We ran PBE+D3(BJ) on In2GaSe4 [P3m1] (using the In2GaS4 cell parameters) and found that its mean NN distance is 2.512 Å and its average distance from the Se site to its first coordination shell is 2.565 Å. When Mo4N3 [I4/mmm] is calculated with DFT-LDA, the a-axis lattice constant is 4.205 Å, the unit-cell parameter c is 8.361 Å, the D_calc is 9.567 g/cm3 and the mean NN distance is 2.096 Å. When PbTi2ZrS6 [P4/mmm] is calculated with SevenNet-0 (machine-learned potential) (remark: doubtful: it relaxed to a cell whose proportions differ from the given one's by over 8%), the lowest zone-centre optic mode frequency (negative when imaginary) is -159.4 cm⁻¹. When HfCo6Ge6 [P6/mmm] is calculated with rev-vdW-DF2, the calculated energy band gap is 0.00 eV. We ran DFT (PBE) on TiVGe4 [F222] and found that its ΔEf is -0.28 eV atom⁻¹. We ran rigid-ion Morse (force field) on Ca2TiSnO6 [P4/mmm] (remark: without LO-TO splitting) and found that its maximum zone-center phonon frequency (no LO-TO splitting) is 861 cm⁻¹. When In5PAs4 [R3m] is calculated with r2SCAN+D3(BJ) (remark: doubtful: the gap is so narrow that the bands may be inverted), the electron effective mass m* is 0.02 m_0. When ZnSn3O4 [I4mm] is calculated with PBE+U+D3(BJ)-ATM, the atomic volume is 17.2 Å^3/atom. We ran PBE+D3(BJ) on Be2PI [P3m1] and found that its electron effective mass m* is 0.48 m_0. When ScBP2 [Cm] is calculated with MACE-MPA-0 (machine-learned potential), the Voigt–Reuss–Hill shear modulus is 35.00 GPa and the isotropic Young's modulus in the Voigt–Reuss–Hill (VRH) scheme is 90.94 GPa. When lithium zinc nitride [P4/nmm] is calculated with PET-MAD-S 1.6 (machine-learned potential), the energy relative to the ordered F-43m structure is 82.03 meV atom⁻¹. When YSc2AlN4 [Cm] is calculated with DFT (PBEsol), the ΔEf is -1.72 eV atom⁻¹. We ran PET-MAD-S 1.6 (machine-learned potential) on Al2NP [R3m] (under biaxial strain of +0.75% in the (0001) plane) and found that its atomic volume is 15.1 Å^3/atom. We ran DFT (PBE) on CoCuAl2 [Cmme] (under biaxial strain of +1.5% in the (001) plane) (remark: doubtful) and found that its average of the two in-plane principal stresses (tension taken as positive) is 4.877 GPa. When RuRh [C2] (P = 4 GPa) is calculated with DFT (PBEsol), the mean density of states in a window of roughly ±0.2 eV centred on EF is 0.926 states/eV per atom. When AgAlSb4O12 [P2/m] (shear strain of +4.5% between the [100] and [010] directions) is calculated with DFT (PBEsol), the mean NN distance is 1.995 Å, the shortest bond length from Ag to its first coordination sphere is 2.263 Å and the longest Ag bond length in the first coordination shell is 2.371 Å. When ScIn2GaN4 [C2/m] is calculated with MACE-MPA-0 (machine-learned potential), the atomic volume is 11.8 Å^3/atom. When TaP [P-6m2] (+1.2% biaxial strain in the (0001) plane) is calculated with DFT-LDA, the mean density of states in a window of roughly ±0.2 eV centred on EF is 0.170 states/eV per atom, the Fermi velocity averaged over the Fermi surface is 3.972 10⁵ m/s, the E_strained − E_unstrained is 4.356 meV atom⁻¹ and the average of the two in-plane principal stresses (tension taken as positive) is 3.751 GPa. We ran DFT (PBE) on YGa3InN5 [Imm2] and found that its ΔEf is -0.22 eV atom⁻¹. When TiVCN [P4/mmm] is calculated with r2SCAN meta-GGA, the mean density of states in a window of roughly ±0.2 eV centred on EF is 0.517 states/eV per atom and the Fermi velocity averaged over the Fermi surface is 5.035 10⁵ m/s. When marcasite-type ruthenium diarsenide [Pnnm] (+3% (001) biaxial strain, out-of-plane dimension fixed) is calculated with r2SCAN meta-GGA (remark: without LO-TO splitting), the maximum zone-center phonon frequency (no LO-TO splitting) is 272 cm⁻¹. We ran DFT (PBEsol) on Mn2CoNiGe2 [P-6m2] and found that its mean density of states in a window of roughly ±0.2 eV centred on EF is 0.775 states/eV per atom, its degree of spin polarisation around EF is -16.62 % and its maximum atom-resolved spin moment is 2.472 μB. When BiTaSe4 [P-6m2] (using the BiTaS4 cell parameters) is calculated with PBE+D3(BJ), the mean density of states in a window of roughly ±0.2 eV centred on EF is 0.795 states/eV per atom. As measured, CdGa2O4 (Fd-3m) has a band gap of 3.5 eV (powder, diffuse reflectance). We ran r2SCAN+rVV10 on cadmium gallium oxide [R3m] and found that its calculated energy band gap is 2.05 eV. When Ga5Al3P4As4 [P1] (on the lattice of In5Al3P4As4) is calculated with r2SCAN meta-GGA, the calculated Eg^dir is 0.881 eV. When Pb2SnTiO6 [R3m] is calculated with DFT (PBEsol), the electron effective mass m* is 0.85 m_0. We ran DFT (PBEsol) on FePt2Pd [Pmmm] and found that its lowest zone-centre optic mode frequency (negative when imaginary) is 81.68 cm⁻¹. We ran DFT (PBEsol) on a nanosheet of SnGeSe4 (biaxial strain ε∥ = -2.4%) and found that its ionization potential is 5.45 eV. When Pb2ZnS2Te [I4mm] (P = 4.5 GPa) is calculated with DFT-LDA, the calculated energy band gap is 0.00 eV. We ran DFT-LDA on β-tetrabromogermane (P = 2 GPa) (remark: doubtful) and found that its hole eff. mass (directional harmonic avg.) is 1.639 m_0. When Ti6AlSiC4 [P-6m2] (under biaxial strain of -0.75% in the (0001) plane) is calculated with DFT (PBEsol), the mean density of states in a window of roughly ±0.4 eV centred on EF is 0.315 states/eV per atom, the E_strained − E_unstrained is 1.895 meV atom⁻¹ and the average of the two in-plane principal stresses (tension taken as positive) is -3.180 GPa. We ran DFT (PBEsol) on LiNiAl2 [Fm-3m] and found that its D_calc is 4.000 g/cm3, its mean NN distance is 2.526 Å, its a-axis lattice constant is 5.834 Å and its ⟨d⟩ from the Ni site to its 8 NNs is 2.526 Å.